DFT results

monoclinic SnGe2Se6 (space group C2/c, No. 15) by PBEsol -> E_form -0.21 eV atom⁻¹
rhombohedral Ni3B (space group R-3c, No. 167) by PBEsol -> DOS near EF (about ±0.2 eV) 0.445 states/eV per atom, isotropic shear modulus μ (Hill approximation) 57.40 GPa, isotropic Young's modulus in the Voigt–Reuss–Hill (VRH) scheme 158.3 GPa, C11 298.1 GPa, C12 200.1 GPa, C13 175.9 GPa
tetragonal CoRuSc4 (space group I422, No. 97) by HSE03 (remark: without LO-TO splitting) -> highest Γ-point phonon frequency 261 1/cm
cubic Pd2P (space group Fm-3m, No. 225) by r2SCAN -> E_form -0.43 eV atom⁻¹
monoclinic BiSb3STe5 (space group Pm, No. 6), under uniaxial strain of +2.4% in the [001] direction, other dimensions fixed by r2SCAN+D3(BJ) -> ⟨dNN⟩ 2.912 angstrom, shortest Bi–neighbor distance in the first coordination shell 2.951 angstrom, longest Bi–neighbour distance in the first coordination sphere 3.155 angstrom
NS (space group P21/c), at 1.5 GPa by rVV10 (remark: doubtful: a label or description may not fit the structure that was computed) -> min. optical phonon freq. at Γ (imag. as negative) 105.6 1/cm
LiNbO3-type MgTiO3 (space group R3c) by PET-OMAD-S (machine-learned potential) (remark: without LO-TO splitting) -> highest Γ-point phonon frequency 772 1/cm; vs observed: MgTiO3 (R-3): highest zone-centre phonon = 714 cm⁻¹ (powder, 293 K, Raman spectroscopy)
tetragonal ordered Mg0.25Cd0.25Zn0.5Te (space group I-4, No. 82) by PBEsol -> static dielectric constant κ 10.6
rhombohedral Sc4Ba3O9 (space group R-3m, No. 166) by r2SCAN -> harmonic mean of the directional hole effective masses 1.248 mₑ
tetragonal GaMg2Zr (space group I4/mmm, No. 139) by OFR2 -> atomic volume 20.0 Å³/atom
orthorhombic CrW3 (space group Cmmm, No. 65) by RPA@r2SCAN -> E_form 0.06 eV atom⁻¹
trigonal Au2Pd2Mo (space group P-3m1, No. 164) by rev-vdW-DF2 -> atomic volume 16.1 Å³/atom
hexagonal SnAgHf4N2 (space group P-6m2, No. 187) by PBEsol -> ρ(300 K) 26.1 μΩ·cm
orthorhombic NbTiN2 (space group Pmma, No. 51) by MS-B86bl -> theoretical bandgap energy 0.00 eV
trigonal NbTaSrBa3S9 (space group P3m1, No. 156) by TASK -> harmonic mean of the directional hole effective masses 0.848 mₑ
trigonal PtSSe (space group P3m1, No. 156) by rVV10 -> atomic volume 20.4 Å³/atom
rhombohedral Ga4BP4Sb (space group R3m, No. 160), at p = 3 GPa by SevenNet-l3i5 (machine-learned potential) -> min. optical phonon freq. at Γ (imag. as negative) 40.94 1/cm
monoclinic In2BNP2 (space group Cm, No. 8) by HSE06 -> theoretical bandgap energy 0.47 eV
orthorhombic AlB2N3 (space group Imm2, No. 44), at p = 2 GPa by r2SCAN -> min. optical phonon freq. at Γ (imag. as negative) 367.7 1/cm, average lattice thermal conductivity at 300 K 153.1 W m⁻¹ K⁻¹, average lattice thermal conductivity of the isotopically pure crystal at 300 K 163.1 W m⁻¹ K⁻¹
monoclinic MoLi2OF5 (space group Cm, No. 8) by PBEsol -> magnetic moment 0.11 μB per atom
tetragonal TaYAs (space group I4/mmm, No. 139), ε_biax = +2.25% in the (001) plane by HSEsol (remark: without LO-TO splitting) -> highest Γ-point phonon frequency 215 1/cm
SrZrAu2Zn2 (space group P-3m1) by LDA -> E_form -0.56 eV atom⁻¹
tetragonal Ga2Se2Te (space group I4_1md, No. 109), uniaxially strained by +0.5% along [001] by r2SCAN+SOC -> strain-induced change in total energy 0.093 meV/atom, uniaxial stress σ (positive in tension) 0.204 GPa
trigonal AlGa5As2Sb4 (space group P3m1, No. 156) by rSCAN (remark: doubtful: it includes the strain energy of another functional's geometry) -> E_form -0.28 eV atom⁻¹
hexagonal CuAgLa2Si2 (space group P-6m2, No. 187) by MACE-MPA-0 (machine-learned potential) (remark: without LO-TO splitting) -> highest Γ-point phonon frequency 262 1/cm
rhombohedral SnPb3Se3Te (space group R3m, No. 160) by r2SCAN+rVV10 -> E_form -0.56 eV atom⁻¹
rhombohedral Al3ZnSc2 (space group R-3m, No. 166), ε_biax = +0.75% in the (0001) plane by PBEsol -> min. optical phonon freq. at Γ (imag. as negative) 114.2 1/cm
Hf4Ta2Nb2Si3Ge (space group C2) by r2SCAN -> mass density 10.99 g/cm3, ⟨dNN⟩ 2.726 angstrom, unit-cell edge length a 5.410 angstrom, lattice constant b 14.64 angstrom, c 5.410 angstrom, conventional unit-cell parameter β 91.17 deg
orthorhombic Pd2Pt (space group Cmcm, No. 63) by WC -> atomic volume 14.8 Å³/atom
orthorhombic PtFe (space group Fddd, No. 70) by HSE06 -> atomic volume 14.2 Å³/atom; vs observed: PtFe (P4/mmm): volume = 13.80 Å³/atom (diffraction)
orthorhombic GaAg2MgBa (space group Imm2, No. 44) by PBEsol -> incompressibility 47 GPa
triclinic AuAgBr2Cl2 (space group P-1, No. 2), ε_biax = -1.5% in the (001) plane by r2SCAN+D3(BJ) -> min. optical phonon freq. at Γ (imag. as negative) 27.14 1/cm